First-principles data

- wurtzite AlAs (space group P63mc): HSE06@PBE calculated smallest direct gap 2.487 eV; vs measured: AlAs (zincblende, F-43m): smallest direct gap = 3.03 eV (300 K, excitonic gap, high impurity content, photoluminescence)
- Ge4H, sheet: PBE+D3(BJ) (remark: doubtful: the gap is so narrow that the bands may be crossed or inverted) calculated smallest direct gap 0.077 eV
- Si2N2O(110) (space group Cmc21, No. 36), 9.4 Å film: PBE0 calculated smallest direct gap 6.096 eV
- zinc-blende GaAs(110), 22.0 Å film: HSE06 hybrid DFT calculated smallest direct gap 1.556 eV; vs measured: bulk GaAs (zincblende, F-43m): band gap = 1.42 eV (300 K, spectroscopic ellipsometry)
- AlBN2(11-20) (space group P3m1, No. 156), 5.7 Å film: DFT-LDA calculated smallest direct gap 2.447 eV
- ordered Ga0.2Al0.8P (space group Imm2, No. 44): HSE06@PBE calculated smallest direct gap 2.345 eV
- BiSI (space group Pnma, No. 62): PW91 calculated smallest direct gap 1.888 eV; vs measured: smallest direct gap = 1.63 eV (room-temperature photoluminescence peak)
- ordered Ge0.25Si0.75(11-20) (space group R3m, No. 160), 5.8 Å film, hydrogen-capped: MS2 calculated smallest direct gap 1.948 eV
- BaSnS2 (space group P21/c, No. 14): HSE06@PBE calculated smallest direct gap 2.407 eV; vs measured: band gap = 2.4 eV (monoclinic)
- SiO2, film with its surfaces parallel to the (100) planes, about 13 Å thick, with S for the outermost O: HSE06@PBE calculated smallest direct gap 2.534 eV
- t-ZrO2(100), 9.0 Å film: DFT (PBEsol) calculated smallest direct gap 3.091 eV; vs measured: ZrO2 (tetragonal, P42/nmc): smallest direct gap = 5.87 eV (film, nanostructure, 5 nm layers in Al2O3 nanolaminate, Al2O3 absorption subtracted, optical transmission and reflection)
- AuAlTe2 (space group R3m), (11-20) surface, 4.5 Å film: revPBE+D3(BJ) calculated smallest direct gap 2.046 eV
- BaPbSSe (space group R3m), (11-20) surface, 4.5 Å film: DFT (PBE) calculated smallest direct gap 2.397 eV
- SnOS(001) (space group P213, No. 198), 5.7 Å film: HSE06@PBE calculated smallest direct gap 1.454 eV
- MgZnO2 (space group R-3m), (11-20) surface, 9.1 Å film: PBE0@PBE calculated smallest direct gap 3.517 eV; vs measured: MgZnO2 (alloy, P63mc): band gap = 4.5 eV (film)
- LuTaO4(001) (space group P2/c, No. 13), 10.5 Å film: HSE06@PBE calculated smallest direct gap 5.351 eV
- ordered Hf0.5Ti0.5O2 (space group C2/m, No. 12): DFT (PBE) calculated smallest direct gap 2.954 eV
- RbKH2 (space group R-3m), (11-20) surface, 8.3 Å film: HSE06+D3(BJ) calculated smallest direct gap 3.139 eV
- PAsO4 (space group Pnma, No. 62): HSE06@PBE calculated smallest direct gap 6.357 eV
- Sb2SeTe2 (space group Pm, No. 6), 2D form, 1 layer: DFT-LDA calculated smallest direct gap 0.890 eV; vs measured: bulk Sb2SeTe2 (R-3m): band gap = 0.34 eV (296 K, optical transmission)
- BN (space group F-43m), (110) surface, 8.9 Å film: non-SCC DFTB+LJ (tight binding) calculated smallest direct gap 4.690 eV; vs measured: BN (hexagonal (layered), P63/mmc): smallest direct gap = 6.42 eV (film, 300 K, photocurrent excitation spectroscopy)
- Al2BAs3(11-20) (space group P3m1, No. 156), 3.8 Å film: DFT (PBE) calculated smallest direct gap 1.536 eV
- CdZn3O4 (space group P3m1), (11-20) surface, 8.4 Å film: PBE0+D3(BJ)-ATM calculated smallest direct gap 3.113 eV; vs measured: CdZn3O4 (alloy, P63mc): band gap = 2.46 eV (film, near-band-edge luminescence)
- beta-GaS: PBE0@PBE calculated smallest direct gap 3.411 eV; vs measured: smallest direct gap = 2.92 eV (modulated reflectance at room temperature)